DFT results

| Formula | Space group | System | Theory | Remark | Result | lab value |
|---|---|---|---|---|---|---|
| HgBa₂Ca₂Mn₃O₈ | No. 123 | - | SevenNet-0 (machine-learned potential) | - | shear modulus (VRH average) 15.98 GPa; Hill-averaged Young's modulus 42.16 GPa; C11 128.3 GPa; C12 63.30 GPa; C13 14.07 GPa; C33 27.76 GPa | - |
| ordered Hf₀.₅Zr₀.₅N | No. 123 | - | LAK | - | formation energy from the elements -1.81 eV per atom | - |
| GeSi₂C₃ | No. 156 | - | MACE-MPA-0+D3(BJ) (machine-learned potential) | - | formation energy from the elements -0.08 eV per atom | - |
| Ba4PbTi5O15 | P4/mmm | -1.5% uniaxial strain along [110], other dimensions held | DFT-PBE | - | calculated smallest valence-to-conduction band gap at the same k-point 1.908 eV | - |
| ZrGa₁₂ | No. 225 | - | PET-OMat-S (machine-learned potential) | without LO-TO splitting | top zone-centre optical mode 291 cm⁻¹ | - |
| ordered Ge₀.₅Sn₀.₅Se₂ | - | 2D sheet | DFT (LDA) | - | E_vac − E_VBM 5.87 eV | - |
| hexagonal diamond Sn | - | - | GFN1-xTB (tight binding) | without LO-TO splitting | top zone-centre optical mode 224 cm⁻¹ | Sn (β-Sn, I41/amd): highest zone-centre phonon = 132.5 cm⁻¹ (Γ5 mode, neutron scattering) |
| ScGaInAlO₆ | No. 8 | uniaxial strain ε = +1.6% along [010] | DFT-PBEsol | - | longest Ga–X distance (X = first-shell neighbor) 1.860 Å; average strain perpendicular to the loading direction -0.493 % | - |
| PbGe5C2 | P3m1 | - | GFN1-xTB (tight binding) | - | D(E) averaged from about 0.4 eV below to about 0.4 eV above EF 0.170 states/eV per atom | - |
| PdPtNi2O4 | C2/m | - | DFT (LDA) | - | unit cell dimension a 11.91 Å; b-axis length 2.813 Å; c lattice constant 4.902 Å; mass per unit volume 9.855 g/cc; average nearest-neighbor distance ⟨dNN⟩ 1.917 Å; β (conventional cell) 97.89 ° | - |
| Sn₆SiO₈ | No. 186 | uniaxial strain ε = -0.5% along [0001] | HSE06@PBE | - | calculated smallest valence-to-conduction band gap at the same k-point 2.605 eV | - |
| ordered GaP₀.₅As₀.₅ | No. 156 | biaxially strained by +3% in the (0001) plane, cell otherwise fixed | PBE0@PBE | - | calculated smallest valence-to-conduction band gap at the same k-point 1.841 eV | GaP0.5As0.5 (alloy, F-43m): smallest direct gap = 2.04 eV (polycrystal, 1e+17 carriers per cm³, 300 K, electroreflectance) |
| FeSbO4 | F222 | - | DFT-PBEsol | - | max. atomic spin moment ms 3.701 μB | - |
| CuAl₇ | No. 12 | - | MACE-MPA-0 (machine-learned potential) | - | average volume per atom 15.8 Å³/atom | - |
| Re₃Fe₃Pt₂ | No. 38 | -4.5% [001] uniaxial strain, lateral dimensions fixed | DFT-PBEsol | - | total magnetic moment per atom 0.38 Bohr magnetons per atom | - |
| ordered W₀.₅Mo₀.₅Se₂ | No. 164 | uniaxial strain ε = -1.5% along [11-20] | PBE+D3(BJ) | - | unit cell dimension a 3.274 Å; c lattice constant 25.58 Å; mass per unit volume 8.408 g/cc; average nearest-neighbor distance ⟨dNN⟩ 2.525 Å; shortest W nearest-neighbour distance 2.529 Å; longest W–X distance (X = first-shell neighbor) 2.540 Å | - |
| B₂NP | No. 160 | uniaxial strain ε = +2.4% along [0001] | DFT-PBEsol | without LO-TO splitting | top zone-centre optical mode 928 cm⁻¹ | - |
| ordered In₀.₂₅Ga₀.₇₅Se | No. 156 | - | DFT (LDA) | doubtful: it includes the strain energy of another functional's geometry | formation energy from the elements -0.53 eV per atom | - |
| PbVNSb | No. 156 | - | DFT-PBEsol | - | average volume per atom 20.3 Å³/atom | - |
| Ru₃Co₆Cu₅ | No. 156 | uniaxial strain ε = -0.5% along [0001] | DFT-PBEsol | doubtful | total magnetic moment per atom 0.52 Bohr magnetons per atom | - |
| BaCaHfTiO6 | I-4 | -1.5% biaxial strain in the (001) plane | DFT (LDA) | - | strain energy 6.057 meV/atom; avg. in-plane stress (+ = tension) -5.025 GPa | - |
| InS | No. 58 | P21/c before relaxation | SCAN | - | average volume per atom 24.7 Å³/atom | volume = 23.29 Å³/atom (diffraction) |
| TaS₂ | - | 2D sheet | DFT-PBE | - | vacuum work function 5.09 eV | - |
| Fe₃NiB₄ | No. 8 | +1% [100] uniaxial strain, lateral dimensions fixed | DFT-PBE | - | D(E) averaged from about 0.2 eV below to about 0.2 eV above EF 0.634 states/eV per atom; spin polarization near EF -20.54 %; max. atomic spin moment ms 1.125 μB; strain energy 0.947 meV/atom; uniaxial stress (tension positive) 3.742 GPa | - |